- SnNiSc (F-43m): DFT-LDA volume 18 Å³/atom; vs experimental value: SnNiSc (Pnma): volume = 18.03 Å³/atom (diffraction)
- In8P5As3 (P3m1), S substituting for P (site 5 of 5), 1 in 15: BLYP+D3(BJ) calculated gap between filled and empty levels 0.000 eV
- Cd4HgS3Te2 (Cm), (010) surface, 4.3 Å film: BLYP (remark: doubtful: it includes the strain energy of another functional's geometry) surface energy 0.2 J/m2
- Al2ZnTi5 (C2/m), tin at the aluminum position, 1 in 8: vdW-DF2 density of states within about 0.4 eV of the Fermi level 1.036 states/eV per atom
- Na2CaP2O7 (P-1): DFT (r2SCAN) calculated widest gap near the Fermi level 5.809 eV, calculated gap between filled and empty levels 5.809 eV
- ZnSrO2 (Pnma), (010) facet, 8.3 Å film: rigid-ion Morse (force field) surface energy 1.4 J/m2
- cotunnite PbCl2 (Pnma), (001) surface, 10.0 Å film: GW (G₀W₀@r²SCAN) calculated smallest direct gap 4.822 eV; vs experimental value: bulk PbCl2 (orthorhombic, Pnma): band gap = 4.88 eV (298 K)
- MoSi7C8 (I-4m2), antimony at the silicon position (site 1 of 2), 1 in 14: optB88-vdW density of states within about 0.4 eV of the Fermi level 0.281 states/eV per atom, net spin moment of the cell 0.001 μB, largest spin moment on one atom 0.001 μB
- SnKFBr2 (P2_1/m), neutral native fluorine interstitial, 30-atom cell, from the pure elements: HSE06+D3(BJ) (remark: doubtful: it includes the strain energy of another functional's geometry) formation energy -1.5 eV
- InCoSc3 (P6_3/mmc): SCAN+rVV10 density of states within about 0.4 eV of the Fermi level 0.794 states/eV per atom
- ordered SiSe0.5S0.5 (P1): hybrid DFT (HSE06) (remark: doubtful: it includes the strain energy of another functional's geometry) formation energy -0.4 eV/atom
- Ir2UGe2 (I4/mmm): DFT-LDA (remark: not the ground state) density of states within about 0.4 eV of the Fermi level 1.611 states/eV per atom, spin polarisation near the Fermi level 63.97 %, largest spin moment on one atom 1.880 μB